Compound, Symmetry, System, Theory, Result, experimental value
Sc4AsP2Te, Cmmm, -, HSE06, ΔEf -1.57 eV/atom, -
B20 CoSi, P213, -1.2% uniaxial strain along [110], PBEsol, lowest optical-branch frequency at the BZ center (negative for an imaginary mode) 203.0 cm-1, -
AlN, No. 136, biaxially strained by -2% in the (110) plane, TASK, theoretical Eg 5.69 eV, "unstrained AlN (hexagonal, P63mc): band gap = 6.0 eV"
HfTi2S3, P-62c, -, mBEEF, volume 15.5 Å^3/atom, -
PbSe2Sr, No. 123, -, PBEsol, orientationally averaged effective hole mass (harmonic average) 0.128 mₑ; G_VRH 27.22 GPa; Hill Young's modulus EH 69.07 GPa; isotropic Poisson ratio (VRH) 0.269; isotropic aggregate VP 3.647 km s⁻¹, -
CaLi2Zn2, I4/mmm, -, AM05, ΔEf -0.03 eV/atom, -
Cd2MgS2Te, No. 156, biaxially strained by +4.5% in the (0001) plane, HSE06, theoretical Eg 1.24 eV, -
Mo3Pt, No. 10, -, MACE-MPA-0 (machine-learned potential), volume 15.5 Å^3/atom, Mo3Pt (Pm-3n): volume = 15.50 Å³/atom (diffraction)
AgCu5, No. 65, -, r²SCAN, lowest optical-branch frequency at the BZ center (negative for an imaginary mode) 118.5 cm-1, -
NiRuTa2, No. 123, -, HSE06, Debye temperature from elastic constants 291.7 K, -
BaCrO3, No. 221, keeping the BaMoO3 lattice, r²SCAN, magnetic moment per atom 0.40 μ_B/atom, -
CoNi3Sc6Zn2, No. 107, biaxially strained by -0.8% in the (001) plane, r²SCAN, lowest optical-branch frequency at the BZ center (negative for an imaginary mode) 85.68 cm-1, -